Calculations on cubic barium tin oxide with PBEsol yield a volume of 14 Å^3/atom. In the lab, BaSnO3 (Pm-3m) shows a volume of 13.87 Å³/atom (diffraction).